SbTaCl8 (space group Cmmm), at 1.5 GPa by HSE06@PBE -> theoretical smallest direct gap 2.135 eV
Ti4FeIr2Cu (space group R-3m, No. 166) by RPBE (remark: doubtful: it includes the strain energy of another functional's geometry) -> energy of formation -0.5 eV per atom
ordered ScGa0.5Al0.5O3 (space group R3, No. 146), (0001)-plane biaxial strain: +1.5% by LDA -> theoretical smallest direct gap 4.378 eV
ordered Mg2Ge0.5Sn0.5O4 (space group P2/m, No. 10) by HSE06 -> theoretical smallest direct gap 4.905 eV
ordered Cd0.5Hg0.5ZrS3 (space group R32, No. 155), +1.6% equibiaxial strain in (0001), other strain components zero by LDA -> mean electron mass 0.39 electron masses
ordered GaP0.5As0.5 (space group Cm, No. 8), (100)-plane biaxial strain: -1% by GLLB-SC -> theoretical band gap 1.9 eV [lab value: unstrained GaP0.5As0.5 (alloy, F-43m): band gap = 2.0 eV (300 K)]
CuGaSe2 (space group P63/mmc, No. 194) by MACE-MPA-0 (machine-learned potential) -> energy of formation -0.2 eV per atom [lab value: CuGaSe2 (I-42d): formation enthalpy = -316.6 kJ/mol, or -0.8203 eV/atom]
ordered Sn0.5Si0.5Se2 (space group C2, No. 5), (010)-plane biaxial strain: -1.5% by GGA-PBEsol -> mean electron mass 0.35 electron masses